DFT results

[PBEsol] ThCN (C2/m), -2% equibiaxial strain in (100): lowest q = 0 optical phonon frequency ν_opt (minus sign if imaginary) = 92.90 cm⁻¹, mean clamped-ion dielectric constant = 7.696, long-wavelength refractive index n_∞ averaged over polarisation directions = 2.774
[PBE] Zr3Zn (Pmm2): near-Fermi-level density of states (DOS, window half-width ≈ 0.2 eV) = 1.077 states/eV per atom
[PBE+D3(BJ)] TiSSe (C2/m), at the lattice parameters of HfSSe: average nearest-neighbor distance ⟨d_NN⟩ = 2.484 angstrom, average distance from the Ti site to its 6 nearest neighbors = 2.537 angstrom
[rev-vdW-DF2] SnGeS₂, atomically thin sheet, uniaxially strained in-plane by +1.5%, normal to a shortest lattice vector, remaining dimensions unchanged: average nearest-neighbor distance ⟨d_NN⟩ = 2.500 angstrom, separation of the outermost nuclei along the surface normal = 8.237 angstrom, smallest first-neighbour distance of tin = 2.619 angstrom, largest Sn–ligand distance in the first coordination shell = 2.672 angstrom
[LDA] Pd: elastic modulus C44 = 80.89 GPa, ν_VRH = 0.384, aggregate compressional wave velocity V_P = 4.930 km s⁻¹, v_t (polycrystal) = 2.143 km s⁻¹, θ_D from elastic constants = 297.9 K [experiment: C44 72 GPa (single crystal), Poisson's ratio 0.39 (fcc, 298 K, annealed), longitudinal speed of sound 4372 m/s (polycrystal, 293 K), transverse speed of sound 1932 m/s (polycrystal, 293 K), Debye temperature 275 K (fcc, 298 K, calorimetric)]
[GFN1-xTB (tight binding)] Si2GeN4 (P21/m), -2% uniaxial strain along [100]: calculated VBM–CBM gap = 3.79 eV
[PBE+D3(BJ)] HfSSe (R3m), -1.2% axial strain in the [1-100] direction: cell volume per atom = 22.7 A^3/atom
[PBE] WReTe4, sheet (remark: doubtful: it includes the strain energy of another functional's geometry): ΔE_f = 0.03 eV/atom
[PBE] GeSi₃C₃Sn (Pm), +1.5% axial strain in the [001] direction: near-Fermi-level density of states (DOS, window half-width ≈ 0.4 eV) = 0.135 states/eV per atom, E(ε) − E(0) = 2.241 meV atom⁻¹, uniaxial stress σ (positive in tension) = 3.233 GPa
[PBEsol] HfSnSi2O8 (Pm): m_h* (harmonic average over directions) = 1.675 mₑ
[HSE06@PBE] MgZnO₂ (I-42d): calculated VBM–CBM gap = 3.66 eV [experiment: MgZnO2 (alloy, P63mc): band gap 4.5 eV (film)]
[PET-OMAD-S (machine-learned potential)] Li5PS4Cl2 (Amm2), +1% biaxial strain in the (001) plane: cell volume per atom = 18.3 A^3/atom